DFT results

HSE06 gives Pb7Ni8SiI8O48 in #1 an atomic volume of 13.8 Å³ per atom. r2SCAN predicts that Y6Bi17VO36 in #1 has an atomic volume of 17.0 Å³ per atom. r2SCAN predicts that Sc4Rh3Cu in #123 has an atomic volume of 16.7 Å³ per atom. r2SCAN+rVV10 predicts that pyrochlore Hg2Nb2O7 has an atomic volume of 13.0 Å³ per atom. r2SCAN gives GaAl7V24O72 in #2 an atomic volume of 14.6 Å³ per atom. r2SCAN+rVV10 predicts that Y2PtZn16 in #160 has an atomic volume of 15.3 Å³ per atom. HSE06 gives Pr2GeP in #14 an atomic volume of 28.1 Å³ per atom. r2SCAN predicts that ScTi2N2 in #164 has an atomic volume of 12.1 Å³ per atom. HSE06 predicts that K4UO5 in #87 has an atomic volume of 18.7 Å³ per atom. r2SCAN+rVV10 gives AgCu2PTe4 in #121 an atomic volume of 26.6 Å³ per atom. r2SCAN+rVV10 predicts that KPtSb2 in #63 has an atomic volume of 27.2 Å³ per atom. HSEsol predicts that La2Ta2(TeO4)(PO4)4(SO4) in #1 has an atomic volume of 15.9 Å³ per atom. r2SCAN+rVV10 predicts that Ba2Ho(BO3)2Cl in #11 has an atomic volume of 15.7 Å³ per atom. Measurements on it find a volume of 15.98 Å³/atom (diffraction). r2SCAN gives CsV4S8 in C2 an atomic volume of 25.8 Å³ per atom. r2SCAN+rVV10 gives MnPdTe4 in #12 an atomic volume of 25.4 Å³ per atom. r2SCANh gives Ag4MnIr3(SO4)8 in #2 an atomic volume of 12.6 Å³ per atom.